Computed values

| crystal | symmetry | system | theory | remark | result | experimental value |
|---|---|---|---|---|---|---|
| gallium sesquiselenide | - | slab model of the (010) surface, about 12 Å thick, with S for the outermost Se | GGA-PBE | - | calculated minimum direct band gap 1.295 eV | - |
| cinnabar-type mercury(II) selenide | - | (10-10) slab, 6.1 Å film | LDA | - | calculated band-gap energy 0.70 eV | bulk HgSe (F-43m): band gap 0.0 eV (zero-gap material) |
| Sc2Ge2Se5 | P-3m1, no. 164 | 2D form, 1 layer | PET-MAD-S 1.6 (machine-learned potential) | doubtful: it includes the strain energy of another functional's geometry | formation energy per atom -1.10 eV/atom | - |
| 1T-nickel ditelluride | - | (10-10) slab, 6.6 Å film | GGA-PBE | - | density of electronic states g(E) within roughly 0.2 eV on either side of the Fermi level 0.384 states/eV per atom | - |
| YCuCoP2 | I-4m2, no. 119 | - | MACE-MPA-0 (machine-learned potential) | - | V/N 14.5 Å³ per atom | - |
| disilver oxide | - | slab model of the (111) surface, about 8 Å thick, with S for the outermost O | optB86b-vdW | - | E_vac − E_VBM 5.48 eV | - |
| wurtzite ZnSe | P63mc | (10-10) surface, 10.5 Å film | GGA-PBEsol | - | electron affinity χ 4.14 eV | ZnSe (cubic, F-43m): electron affinity 4.09 eV |
| ScCuP2 | P4/nmm, no. 129 | (100) slab, 3.6 Å film | MACE-MPA-0 (machine-learned potential) | - | surface energy 1.03 J/m² | - |
| Sc2TiN3 | Immm | - | PET-OMAD-S (machine-learned potential) | - | energy relative to the composition-weighted average of TiN and ScN in their Fm-3m forms -1.946 meV/atom | - |
| boron nitride | Cmc2_1, no. 36 | V_B×, under +1% of biaxial strain in the (11-20) plane, 32-atom cell | GGA-PBEsol | - | mean radial displacement of the defect's first coordination shell (positive outward) 0.150 Å; maximum host-atom displacement 0.160 Å | - |
| Hg2ZnSeTe2 | Imm2, no. 44 | (100) slab, 6.6 Å film | GGA-PBEsol | - | mean distance to the closest neighbouring atom 2.609 Å; distance between the top and bottom atomic planes of the slab 5.026 Å; shortest interatomic distance d_min 2.400 Å | - |
| chalcopyrite magnesium silicon arsenide | - | (110) slab, 10.5 Å film | r²SCAN | - | surface energy 0.75 J/m² | - |
| tetragonal germanium(IV) oxide | - | (001) slab, 5.8 Å film | r²SCAN | - | calculated band-gap energy 2.88 eV | bulk GeO2 (rutile, P42/mnm): band gap 4.68 eV (10 K, optical absorption) |
| ZnN2O6 | Pa-3 | Mg substituting for Zn, 1 in 4 | GGA-PBEsol | - | calculated width of the largest electronic gap close to EF 3.329 eV; calculated energy of the lowest unoccupied state relative to the highest occupied state 3.329 eV | - |
| TiS2 | I-42d | (110) surface, 5.7 Å film | PET-OMat-S (machine-learned potential) | doubtful: the cells may differ in a second way, such as a distortion that only some of them made, so their differences needn't come from the stated change | surface energy -0.03 J/m² | - |
| Lu2CoGa8 | P4/mmm, no. 123 | - | GGA-PBE | - | density of electronic states g(E) within roughly 0.4 eV on either side of the Fermi level 0.354 states/eV per atom | - |
| ZnCdCu2F8 | I422, no. 97 | - | GGA-PBE | doubtful | calculated band-gap energy 1.09 eV | - |
| Fe2Pt3Ni | P2/m, no. 10 | - | SevenNet-0 (machine-learned potential) | - | bulk elastic modulus 172 GPa | - |
| CaBi2 | Cmcm, no. 63 | (001) slab, 9.1 Å film | PBEsol+D3(BJ) | doubtful | density of electronic states g(E) within roughly 0.2 eV on either side of the Fermi level 0.515 states/eV per atom | - |
| AlB2N3 | Cm, no. 8 | V_B×, 36-atom cell, from the pure elements | LDA | doubtful: it includes the strain energy of another functional's geometry | defect formation enthalpy ΔHf 9.01 eV | - |
| NbW3S3Se4Te | Cm, no. 8 | - | r2SCAN+rVV10 | - | density of electronic states g(E) within roughly 0.4 eV on either side of the Fermi level 0.314 states/eV per atom | - |
| AgCu | R-3m, no. 166 | - | EAM (force field) | - | lowest q = 0 optical phonon frequency ν_opt (minus sign if imaginary) 90.27 cm⁻¹ | - |
| lead monoselenide | - | slab model of the (001) surface, about 9 Å thick, with Sn for the outermost Pb | GGA-PBEsol | - | mean distance to the closest neighbouring atom 2.911 Å; thickness d from the bottommost to the topmost atom 5.929 Å; nearest-neighbour separation between a substitutional atom and the host film 2.858 Å | - |
| TiRu3O8 | Cmmm | Cl substituting for O (site 3 of 3), 1 in 16 | GGA-PBE | - | density of electronic states g(E) within roughly 0.4 eV on either side of the Fermi level 0.607 states/eV per atom | - |
| TlSe-type thallium indium telluride | - | - | PET-OMat-S (machine-learned potential) | - | V/N 34.9 Å³ per atom | volume 32.28 Å³/atom (diffraction) |
| hafnium(IV) selenide | - | 2D form | GGA-PBEsol | - | electron affinity χ 5.04 eV | - |
| HfTaSi | Fmmm, no. 69 | (110) slab, 8.9 Å film | GGA-PBE | - | density of electronic states g(E) within roughly 0.2 eV on either side of the Fermi level 0.770 states/eV per atom | - |
| TiTaMo2 | Imm2, no. 44 | (010) slab, 4.4 Å film | GGA-PBEsol | - | mean distance to the closest neighbouring atom 2.567 Å; distance between the top and bottom atomic planes of the slab 2.214 Å; shortest interatomic distance d_min 2.559 Å | - |
| BaPb3 | R-3m | - | LDA | doubtful: it includes the strain energy of another functional's geometry | formation energy per atom -0.43 eV/atom | formation enthalpy -42 kcal/mol (298 K) |
| caesium silver indium bromide | I4/mmm, no. 139 | - | GGA-PBE | - | calculated width of the largest electronic gap close to EF 0.409 eV; calculated energy of the lowest unoccupied state relative to the highest occupied state 0.215 eV | Cs2AgInBr6 (Fm-3m): optical gap 2.36 eV (powder, diffuse reflectance) |
| niobium(IV) sulfide | - | 2D form | LDA | - | work function 5.58 eV | - |
| ordered Ge1.5Si1.5N4 | P-6, no. 174 | Bi_Ge, 1 in 6 | GGA-PBE | - | calculated width of the largest electronic gap close to EF 1.131 eV; calculated energy of the lowest unoccupied state relative to the highest occupied state 0.000 eV | - |